We ran DFT (PBE) on C38-type manganese aluminum germanide (-2% uniaxial deformation along [001]) and found that its net spin moment is 0.59 μB/atom. Measurements on unstrained MnAlGe (Cu2Sb type, P4/nmm) find a saturation moment per atom of 0.567 μB.
We ran DFT-LDA on Au1 Ga1 Te2 [No. 156] and found that its DOS near E_F (about ±0.2 eV) is 0.341 states/eV per atom and its average Fermi velocity is 3.567 10⁵ m/s.
When ordered MgSn0.5Si0.5As2 [No. 5] is calculated with DFT (PBE), the d_avg (As site to first-shell neighbours) is 2.469 Å.
We ran EAM (force field) on Co1 W7 [No. 229] (remark: without LO-TO splitting) and found that its maximum zone-center phonon frequency (no LO-TO splitting) is 244 1/cm.
When ordered Ge0.2Si0.8C [No. 82] is calculated with MACE-MPA-0 (machine-learned potential), the bulk modulus K is 206 GPa.
When strontium titanium oxide [No. 38] is calculated with DFT (PBE), the lattice constant a is 3.930 Å, the b-axis length is 5.592 Å, the c is 5.612 Å, the mass per unit volume is 4.941 g/cc, the average nearest-neighbour interatomic distance is 2.062 Å and the min. Sr–1NN distance is 2.684 Å. As measured, SrTiO3 (Pm-3m) has a density of 5110 kg/m³ (298 K).
We ran AM05 on Cs1 Na1 O4 Se1 [No. 164] and found that its calculated minimum vertical band gap is 3.076 eV.
When fluorite-type Al2Cu (+0.5% biaxial strain parallel to (111)) is calculated with EAM (force field), the cell volume per atom is 15.2 Å^3/atom. Measurements on unstrained Al2Cu (I4/mcm) find a volume of 14.96 Å³/atom (diffraction).
We ran rSCAN on ordered Hf0.5Zr0.5As2 [No. 31] (+3% biaxial strain parallel to (100)) and found that its DOS near E_F (about ±0.4 eV) is 0.155 states/eV per atom.
We ran DFT-LDA on LaBiFe2O6 [R3] (spins alternating (0001) planes) and found that its cell volume per atom is 11.7 Å^3/atom.
We ran PET-OMat-S (machine-learned potential) on Ruddlesden–Popper Li2SrNb2O7 [No. 139] (+2% biaxial strain parallel to (001)) and found that its cell volume per atom is 12.5 Å^3/atom. In experiments on unstrained Li2SrNb2O7 (I4/mmm), the volume is 11.76 Å³/atom (diffraction).
We ran DFT (PBEsol) on Mg3 S1 Se1 Te1 [No. 44] and found that its average electron effective mass is 0.21 m₀.
We ran DFT (PBEsol) on strontium hydride fluoride [No. 216] (+1.5% biaxial strain parallel to (001)) and found that its cell volume per atom is 16.3 Å^3/atom.
When ordered Ge0.75Si0.25 [No. 115] is calculated with PET-MAD-S 1.6 (machine-learned potential), the cell volume per atom is 22.1 Å^3/atom.
We ran HSE03 on a sheet of CaH4HgO4 and found that its calculated E_g is 3.04 eV.
When CuIn [Pm-3m] (on the lattice of AgIn) is calculated with DFT (PBE), the average nearest-neighbour interatomic distance is 3.046 Å and the avg. NN distance at the Cu site (8 neighbors) is 3.046 Å.
We ran MACE-MPA-0 (machine-learned potential) on La2 Ni1 O6 Ru1 [No. 123] and found that its cell volume per atom is 12.3 Å^3/atom. Experimentally, La2 Ni1 O6 Ru1 (P21/c) has a volume of 12.28 Å³/atom (diffraction).
We ran r2SCAN meta-GGA on Co1 Cu1 Ni1 O4 [No. 62] and found that its maximum site-projected spin moment is 2.910 μ_B.
When YbNiSb half-Heusler is calculated with PET-OMat-S (machine-learned potential), the polycrystalline longitudinal sound velocity is 4.309 km/s, the transverse sound velocity v_t of the polycrystalline aggregate is 2.537 km/s and the θ_D from the mean sound velocity is 305.4 K.
We ran PET-MAD-S 1.6 (machine-learned potential) on ordered K1.5Li1.5P0.5As0.5 [No. 160] (+0.8% biaxial strain parallel to (0001)) and found that its cell volume per atom is 27.7 Å^3/atom.
When TaWMoP3 [P3m1] (+4.5% uniaxial strain along [0001]) is calculated with DFT-LDA, the lattice constant a is 3.164 Å, the c is 10.06 Å, the mass per unit volume is 10.54 g/cc, the average nearest-neighbour interatomic distance is 2.468 Å, the min. W–1NN distance is 2.454 Å and the first-shell W bond distance (max.) is 2.463 Å.
We ran DFT-LDA on Y2ScIn3N6 [C2] (remark: doubtful: it includes the strain energy of another functional's geometry) and found that its formation energy per atom is -1.07 eV/atom.
We ran CHGNet 0.3.0 (machine-learned potential) on cubic perovskite barium metastannate (-0.5% uniaxial deformation along [111]) and found that its strain-induced change in total energy is 0.147 meV per atom and its axial stress under uniaxial loading (tensile positive) is -0.639 GPa.
When Pd2Ni6GeSi7 [Pm] is calculated with DFT (PBEsol), the DOS near E_F (about ±0.4 eV) is 0.288 states/eV per atom.
When ordered Ge0.5Si2.5N4 [No. 82] is calculated with rev-vdW-DF2 (remark: doubtful), the hole conductivity effective mass (directional harmonic mean) is 1.417 m₀.
When F4 Na1 Ni1 Rb1 [No. 107] (fixed KNaNiF4 cell) is calculated with vdW-DF-cx, the net spin moment is 0.29 μB/atom.
When Li2 Mn3 O8 V1 [No. 36] is calculated with PBE+U, the formation energy per atom is -2.18 eV/atom.
When cubic perovskite strontium tin oxide is calculated with DFT (PBE), the average electron effective mass is 0.19 m₀.
We ran r2SCAN meta-GGA on Cu2 Ir1 Sn1 [No. 160] (under 2.5 GPa pressure) and found that its DOS near E_F (about ±0.2 eV) is 0.253 states/eV per atom.
We ran DFT (PBE) on Al1 N8 Sc4 Y3 [No. 6] and found that its formation energy per atom is -1.65 eV/atom.
We ran DFT (PBEsol) on Co3 Ni3 Sb2 [No. 99] (+1% uniaxial deformation along [100]) and found that its cell volume per atom is 12.3 Å^3/atom.
When Eu1 Sn3 [No. 123] is calculated with DFT (PBEsol), the formation energy per atom is -0.60 eV/atom. Experiment gives Eu1 Sn3 (AuCu3 type, Pm-3m) a formation enthalpy of -50.48 kcal/mol.